Simulation summary

## Ta3AlB8 [P6/mmm]
r²SCAN results
resistivity from phonons at 300 K (in the basal plane): 13.69 μΩ cm
resistivity from phonons at 300 K (along c): 22.19 μΩ cm
electron-phonon coupling constant λ: 0.598
electrons' mean free path at 300 K: 7.801 nm

## CoPdSn2 [P-3m1], in the CoCuSn2 lattice
r²SCAN results
resistivity from phonons at 300 K (in the basal plane): 6.564 μΩ cm
resistivity from phonons at 300 K (along c): 21.36 μΩ cm
electron-phonon coupling constant λ: 0.288
electrons' mean free path at 300 K: 11.04 nm

## AuCu3 [P63/mmc]
r²SCAN results
resistivity from phonons at 300 K (in the basal plane): 4.260 μΩ cm
resistivity from phonons at 300 K (along c): 2.908 μΩ cm
electron-phonon coupling constant λ: 0.199
electrons' mean free path at 300 K: 25.00 nm
observed: AuCu3 (Pm-3m): resistivity = 4.6 μΩ cm (ordered, slow cooled from 400 C, before irradiation), resistivity = 4 μΩ cm (atomically ordered); AuCu3 (ordered, Pm-3m): electron–phonon coupling constant = 0.13 (4.2 K, ordered (annealed) alloy, point-contact lambda derived from spectra, point-contact spectroscopy)

## Ti3ZnC2 [P63/mmc]
r²SCAN results
resistivity from phonons at 300 K (in the basal plane): 17.87 μΩ cm
resistivity from phonons at 300 K (along c): 76.40 μΩ cm
electron-phonon coupling constant λ: 0.280
electrons' mean free path at 300 K: 8.458 nm

## HfZrGe [P4/nmm]
r²SCAN results
resistivity from phonons at 300 K (in the basal plane): 32.66 μΩ cm
resistivity from phonons at 300 K (along c): 54.92 μΩ cm
electron-phonon coupling constant λ: 0.505
electrons' mean free path at 300 K: 4.449 nm

## Ti3TaAl2N2 [P3m1]
r²SCAN results
resistivity from phonons at 300 K (in the basal plane): 19.44 μΩ cm
resistivity from phonons at 300 K (along c): 67.84 μΩ cm
electron-phonon coupling constant λ: 0.305
electrons' mean free path at 300 K: 6.593 nm

## LaPt [P63/mmc]
GGA-PBEsol results
resistivity from phonons at 300 K (in the basal plane): 20.91 μΩ cm
resistivity from phonons at 300 K (along c): 11.56 μΩ cm
electron-phonon coupling constant λ: 0.300
electrons' mean free path at 300 K: 9.572 nm

## NbAuIn2 [P4/mmm], on the lattice of NbCuIn2
GGA-PBEsol results
resistivity from phonons at 300 K (in the basal plane): 10.36 μΩ cm
resistivity from phonons at 300 K (along c): 9.239 μΩ cm
electron-phonon coupling constant λ: 0.156
electrons' mean free path at 300 K: 22.13 nm

## Ca2LaLu [P4mm]
GGA-PBEsol results
remark: doubtful
resistivity from phonons at 300 K (in the basal plane): 109.4 μΩ cm
resistivity from phonons at 300 K (along c): 100.8 μΩ cm
electron-phonon coupling constant λ: 0.395
electrons' mean free path at 300 K: 3.175 nm

## Zr2Cu2GeSiAs2 [P-4m2]
r²SCAN results
resistivity from phonons at 300 K (in the basal plane): 13.46 μΩ cm
resistivity from phonons at 300 K (along c): 48.81 μΩ cm
electron-phonon coupling constant λ: 0.166
electrons' mean free path at 300 K: 19.76 nm

## HfZrAg2Cu2Al2 [P-4m2], in the HfZrPd2Cu2Al2 lattice
GGA-PBEsol results
resistivity from phonons at 300 K (in the basal plane): 22.12 μΩ cm
resistivity from phonons at 300 K (along c): 22.69 μΩ cm
electron-phonon coupling constant λ: 0.463
electrons' mean free path at 300 K: 5.757 nm

## TiMoCAs [P-6m2], on the lattice of TiNbCAs
r²SCAN results
resistivity from phonons at 300 K (in the basal plane): 88.43 μΩ cm
resistivity from phonons at 300 K (along c): 68.28 μΩ cm
electron-phonon coupling constant λ: 0.873
electrons' mean free path at 300 K: 2.360 nm

## WMo2 [P4/nmm]
r²SCAN results
resistivity from phonons at 300 K (in the basal plane): 5.930 μΩ cm
resistivity from phonons at 300 K (along c): 6.261 μΩ cm
electron-phonon coupling constant λ: 0.366
electrons' mean free path at 300 K: 13.44 nm

## V2NbSi2 [P4/mbm]
GGA-PBEsol results
remark: doubtful
resistivity from phonons at 300 K (in the basal plane): 71.67 μΩ cm
resistivity from phonons at 300 K (along c): 121.6 μΩ cm
electron-phonon coupling constant λ: 1.234
electrons' mean free path at 300 K: 1.456 nm

## TiMo2Sb [P42/mmc]
r²SCAN results
resistivity from phonons at 300 K (in the basal plane): 22.19 μΩ cm
resistivity from phonons at 300 K (along c): 54.32 μΩ cm
electron-phonon coupling constant λ: 0.480
electrons' mean free path at 300 K: 4.849 nm

## HfNbN2 [P-3m1], in the HfZrN2 lattice
GGA-PBEsol results
resistivity from phonons at 300 K (in the basal plane): 72.88 μΩ cm
resistivity from phonons at 300 K (along c): 48.43 μΩ cm
electron-phonon coupling constant λ: 0.353
electrons' mean free path at 300 K: 5.628 nm

## YZrC2 [P4/mmm]
GGA-PBEsol results
resistivity from phonons at 300 K (in the basal plane): 11.17 μΩ cm
resistivity from phonons at 300 K (along c): 12.90 μΩ cm
electrons' mean free path at 300 K: 9.339 nm

## IrRu2 [I4/mmm], on the lattice of IrPt2
r²SCAN results
remark: doubtful
resistivity from phonons at 300 K (in the basal plane): 17.79 μΩ cm
resistivity from phonons at 300 K (along c): 20.30 μΩ cm
electron-phonon coupling constant λ: 1.081
electrons' mean free path at 300 K: 3.075 nm

## Zr2GaC [R3m]
r²SCAN results
remark: doubtful
resistivity from phonons at 300 K (in the basal plane): 24.49 μΩ cm
resistivity from phonons at 300 K (along c): 172.9 μΩ cm
electron-phonon coupling constant λ: 0.535
electrons' mean free path at 300 K: 6.761 nm

## MAX-phase V2CGe, at 3 GPa
GGA-PBEsol results
resistivity from phonons at 300 K (in the basal plane): 19.91 μΩ cm
resistivity from phonons at 300 K (along c): 27.15 μΩ cm
electron-phonon coupling constant λ: 0.441
electrons' mean free path at 300 K: 5.073 nm
observed: V2CGe (P63/mmc) at ambient pressure: resistivity = 21 μΩ cm (295 K), resistivity = 36 μΩ cm (300 K)

## BaLaNi2As2 [P-3m1]
r²SCAN results
resistivity from phonons at 300 K (in the basal plane): 16.77 μΩ cm
resistivity from phonons at 300 K (along c): 380.3 μΩ cm
electron-phonon coupling constant λ: 0.230
electrons' mean free path at 300 K: 10.96 nm

## TaW2Ti2 [I4/mmm], on the lattice of TaW2Mo2
r²SCAN results
resistivity from phonons at 300 K (in the basal plane): 39.90 μΩ cm
resistivity from phonons at 300 K (along c): 80.43 μΩ cm
electron-phonon coupling constant λ: 1.583
electrons' mean free path at 300 K: 1.808 nm

## HfZrAl [P63/mmc]
r²SCAN results
resistivity from phonons at 300 K (in the basal plane): 62.50 μΩ cm
resistivity from phonons at 300 K (along c): 34.02 μΩ cm
electron-phonon coupling constant λ: 0.664
electrons' mean free path at 300 K: 2.637 nm

## TiVTa6 [P4/mmm]
r²SCAN results
resistivity from phonons at 300 K (in the basal plane): 32.67 μΩ cm
resistivity from phonons at 300 K (along c): 38.09 μΩ cm
electron-phonon coupling constant λ: 1.481
electrons' mean free path at 300 K: 1.592 nm

## Pt3Pd5 [R-3m], in the Pt3Ag5 lattice
r²SCAN results
resistivity from phonons at 300 K (in the basal plane): 19.17 μΩ cm
resistivity from phonons at 300 K (along c): 22.16 μΩ cm
electron-phonon coupling constant λ: 0.578
electrons' mean free path at 300 K: 3.813 nm

## Ta4ON [I-4m2]
r²SCAN results
resistivity from phonons at 300 K (in the basal plane): 21.59 μΩ cm
resistivity from phonons at 300 K (along c): 28.03 μΩ cm
electron-phonon coupling constant λ: 0.534
electrons' mean free path at 300 K: 5.911 nm

## CuGaAl [P4/nmm]
r²SCAN results
resistivity from phonons at 300 K (in the basal plane): 5.776 μΩ cm
resistivity from phonons at 300 K (along c): 6.356 μΩ cm
electron-phonon coupling constant λ: 0.355
electrons' mean free path at 300 K: 16.61 nm

## LaSc2NO2 [P-3m1]
r²SCAN results
resistivity from phonons at 300 K (in the basal plane): 11.44 μΩ cm
resistivity from phonons at 300 K (along c): 23.78 μΩ cm
electron-phonon coupling constant λ: 0.193
electrons' mean free path at 300 K: 17.86 nm

## Ni5CuAl4 [P4/mmm]
r²SCAN results
resistivity from phonons at 300 K (in the basal plane): 5.823 μΩ cm
resistivity from phonons at 300 K (along c): 8.649 μΩ cm
electron-phonon coupling constant λ: 0.205
electrons' mean free path at 300 K: 17.84 nm

## Sr2PdAl [R3m]
r²SCAN results
resistivity from phonons at 300 K (in the basal plane): 24.11 μΩ cm
resistivity from phonons at 300 K (along c): 39.60 μΩ cm
electron-phonon coupling constant λ: 0.366
electrons' mean free path at 300 K: 6.557 nm

## CaAg2Ge2 [I4/mmm], in the CaNi2Ge2 lattice
r²SCAN results
resistivity from phonons at 300 K (in the basal plane): 7.558 μΩ cm
resistivity from phonons at 300 K (along c): 5.204 μΩ cm
electron-phonon coupling constant λ: 0.213
electrons' mean free path at 300 K: 21.34 nm

## BaTiRuAs2 [I-4m2]
r²SCAN results
resistivity from phonons at 300 K (in the basal plane): 38.57 μΩ cm
resistivity from phonons at 300 K (along c): 157.5 μΩ cm
electron-phonon coupling constant λ: 0.587
electrons' mean free path at 300 K: 5.322 nm